Simulation summary

Q: What does LDA give for the ordered Zr$_{0.5}$Ti$_{0.5}$C(11$\bar{2}$0) surface (R$\bar{3}$m, #166) (6.4 Å thick)?
A: The workfunction is 3.63 eV.

Task: estimate the PBEsol result for RuAgO$_4$ (C2/c, #15).
Answer: electronic DOS in a window of about ±0.4 eV centered on the Fermi energy 0.498 states/eV per atom

Q: What does WC give for the ordered Ga$_{0.5}$Al$_{0.5}$As$_{0.5}$Sb$_{0.5}$(100) surface (Pmm2, #25) (10.5 Å thick)?
A: The VBM depth below vacuum is 4.58 eV.

Q: What does rev-vdW-DF2 give for the RuPt$_5$(101) surface (P4/mmm, #123) (8.0 Å thick)?
A: The workfunction is 5.61 eV.

Task: estimate the PBEsol result for a neutral Zn-site vacancy in MgCdZnSe$_3$ (P3m1, #156) (54-site supercell, all Δμ = 0 relative to the elemental phases) (remark: doubtful).
Answer: E$_{form}$ 3.28 eV

Task: estimate the PET-MAD-S 1.6 (machine-learned potential) result for Ta$_2$Mo$_4$C$_5$ (P1, #1).
Answer: volume per atom 11.6 Å³/atom

Q: What does HSEsol give for the monoclinic ZnMoO$_4$(001) surface (9.7 Å thick)?
A: The theoretical lowest direct band-gap energy E$_{dir}$ is 4.743 eV.
In the lab, bulk ZnMoO4 (wolframite, P2/c) shows a band gap of 3.22 eV.

Task: estimate the PBEsol result for InGaAl2BSb5 (Cm).
Answer: formation enthalpy 0.08 eV/atom

Q: What does HISS give for BaMgAu$_2$Zn (I$\bar{4}$m2, #119)?
A: The electronic DOS in a window of about ±0.2 eV centered on the Fermi energy is 0.350 states/eV per atom.

Task: estimate the HSE06 result for a neutral N vacancy in LaNi2GeN (C2/c) (30-atom cell, from the pure elements) (remark: doubtful: it includes the strain energy of another functional's geometry).
Answer: E$_{form}$ 0.59 eV

Task: estimate the PBEsol result for ordered Ba$_{0.5}$Ca$_{0.5}$Mn$_2$Bi$_2$ (Pm, #6) (remark: not the ground state).
Answer: formation enthalpy -0.02 eV/atom

Task: estimate the LDA result for Zn on the Mo site in epsilon-MoO$_3$ (x_Zn = 25%).
Answer: M$_{tot}$ per cell 4 Bohr magnetons and highest spin moment of any atom 1.592 Bohr magnetons

Task: estimate the HSE06 result for the ordered V$_2$Ge$_{0.5}$Si$_{0.5}$N(11$\bar{2}$0) surface (P$\bar{6}$m2, #187) (4.4 Å thick).
Answer: theoretical VBM–CBM gap 0.00 eV

Task: estimate the HSE06 result for Te on the Ru site in TiSi2-type RuAl$_2$ (substitution level 1/8).
Answer: theoretical maximum bandgap in the neighbourhood of the Fermi energy 0.283 eV and theoretical electronic gap between occupied and empty levels 0.283 eV
Experimentally, undoped RuAl2 (Fddd) has a band gap of 0.3 eV (polycrystal, 95% dense, Arrhenius fit of resistivity above 500 K).

Task: estimate the HSE06 result for the CaAgCuSi$_2$(100) surface (I$\bar{4}$m2, #119) (6.2 Å thick) (remark: doubtful).
Answer: workfunction 4.01 eV

Q: What does r²SCAN+rVV10 give for the CoPt$_3$(100) surface (I4/mmm, #139) (5.7 Å thick)?
A: The theoretical VBM–CBM gap is 0.00 eV.